Simulation summary

Ba₂NO₃Ta (I4mm, no. 107) by r2SCAN+rVV10 → net moment 0.00 μB/atom
Au-Cd compound Au₃Cd (Pm3̄m, no. 221) by DFT-r2SCAN → volume 18.0 Å³/atom; vs lab value: Au3Cd (P4/mmm): volume = 17.46 Å³/atom (diffraction)
I₂O₁₅Sb₂Te (R3c, no. 161) by DFT-HSE06 → calculated band gap 2.76 eV
rhombohedral ClOY by vdW-DF3-opt2 → volume 19.0 Å³/atom; vs lab value: ClOY (P4/nmm): volume = 16.75 Å³/atom (diffraction)
F₃Gd₂N (P4̄m2, no. 115) by DFT-r2SCAN → largest atomic moment 6.86 μB, magnetisation 0.00 T, lead of parallel spins over the best other order -3 meV per magnetic atom
potassium zinc scandium telluride KZn₂ScTe₄ (P3̄m1, no. 164) by DFT-r2SCAN → electronic permittivity 7.36, lowest optical vibration 33 cm⁻¹, highest vibration at Γ, with the longitudinal shift 253 cm⁻¹, largest principal refractive index 2.82, largest principal Born charge of Sc 4.45 e
Ca₂GaO₆Sb (P2₁/c, no. 14) by DD-r2SCANH with spin-orbit coupling → excess of the least direct gap over the band gap by DD-r2SCANH 0.11 eV
calcium copper germanide CaCuGe (P6₃/mmc, no. 194) by DFT-r2SCAN → calculated band gap 0.00 eV
antiperovskite Sc3InN (Pm-3m) by linear response in PBEsol → electron-phonon coupling λ 0.16
I₃PPbZn₂ (Pm, no. 6) by DFT-HSE06 → calculated band gap 2.22 eV
hafnium ruthenium carbide HfRu₃C (Pm3̄m, no. 221) by DFT-PBEsol → energy of formation -0.39 eV/atom
barium cadmium arsenide Ba₂CdAs₂ (Cmc2₁, no. 36) by r2SCAN+rVV10 → hole mass in the heaviest direction 1.24 mₑ, holes' distance to the next band at their edge 0.17 eV, electrons' least distance to the next band, among the states near their edge 0.77 eV, holes' least distance to the next band, among the states near their edge 0.11 eV, mean mass of the heavier carrier 0.47 mₑ, contrast between the electrons' and the holes' directions 6.7
Sc-Rh-In compound ScRh₄In₃ (Im3̄m, no. 229) by DFT-r2SCAN → net moment 0.00 μB/atom
sodium indium aluminum telluride NaInAl₂Te₄ (I422, no. 97) by DFT-r2SCAN → electronic permittivity by r2SCAN 9.27
Li-Pd compound Li₇Pd₂ (P3̄m1, no. 164) by DFT-r2SCAN → energy of formation -0.24 eV/atom
ClFGe (P2₁/c, no. 14) by r2SCAN+rVV10 → highest vibration at Γ, without the longitudinal shift 451 cm⁻¹, strongest Raman line between 120 and 400 cm⁻¹ 300 cm⁻¹, scattering efficiency of the strongest Raman line between 120 and 400 cm⁻¹ 609.4 10⁻⁹ per cm and steradian, scattering efficiency of all the Raman lines between 120 and 400 cm⁻¹, longitudinal ones aside 1066.1 10⁻⁹ per cm and steradian, share of the strongest Raman line between 120 and 400 cm⁻¹ in the spectrum's area 41 %
antifluorite Rb2O (Fm-3m) by HSE06 with spin-orbit coupling → calculated band gap 2.67 eV
Be₂IP (Pna2₁, no. 33) by DFT-r2SCAN → energy of formation -0.34 eV/atom
Li₃NaO₄Si (P4₂, no. 77) by DFT-r2SCAN → net moment 0.00 μB/atom
NaCrGeS4 (Pm) by DFT-r2SCAN → energy of formation -0.87 eV/atom
Li-Ir-Al compound Li₃IrAl₂ (P3̄m1, no. 164) by PBEsol, harmonic → lowest optical phonon at Γ (negative if imaginary) by PBEsol 143 cm⁻¹, highest phonon at Γ without the LO shift by PBEsol 438 cm⁻¹, lowest phonon among the waves that double the cell (negative if imaginary) by PBEsol 50 cm⁻¹, most imaginary phonon (negative, or 0 if there is none) by PBEsol 0 cm⁻¹, top of the phonon spectrum by PBEsol 450 cm⁻¹, mean phonon frequency by PBEsol 274 cm⁻¹
Pd-Bi compound PdBi (Cmcm, no. 63) by DFT-PBE → volume 22.0 Å³/atom; vs lab value: PdBi (P63/mmc): volume = 22.04 Å³/atom (diffraction)
SnGeS2 (Pmc21) by r2SCAN+rVV10 → net moment 0.00 μB/atom
potassium sodium copper antimonide KNa₂Cu₃Sb₂ (R3̄m, no. 166) by r2SCAN+rVV10 → energy of formation -0.28 eV/atom
rhombohedral CsGeCl3 (R3m) by r2SCAN+rVV10, for one domain at 0 K → size of the longitudinal piezoelectric coefficient d along c 13.4 pC/N
aluminogermanate sodalite Al₃Ge₃INa₄O₁₂ by DFT-r2SCAN → density 3.05 g/cm³, energy above competing phases -17 meV/atom, cohesive energy 5.07 eV/atom
sodium tantalum niobium sulfide Na₂TaNbS₄ (P6̄m2, no. 187) by DFT-r2SCAN → volume 17.8 Å³/atom
nickel copper aluminum silicide NiCuAl₂Si₂ (R3m, no. 160) by DFT-r2SCAN → phonon-limited resistivity at 300 K along the best direction in r2SCAN 5.40 μΩ cm, ratio of the highest to the lowest resistivity by direction in r2SCAN 1.1, phonon-limited resistivity at 77 K by Ziman's formula in r2SCAN 0.44 μΩ cm, rise of the phonon-limited resistivity with temperature at 300 K in r2SCAN 0.42 % per K, Drude lifetime of the electrons at 300 K in r2SCAN 25.0 fs, plasma energy in r2SCAN 5.93 eV
strontium aluminum silicide SrAlSi (P6₃/mmc, no. 194) by DFT-PBEsol → energy of formation -0.41 eV/atom
MoReB2 (I41md) by DFT-r2SCAN → energy of formation -0.30 eV/atom
B₂O₈PTa (R3, no. 146) by r2SCAN, of the electrons alone, at long wavelengths → birefringence 0.001, refractive index 1.539
AsCa₂S₂Sc (I4/mmm, no. 139) by DFT-r2SCAN → mean electron mass 0.13 m_e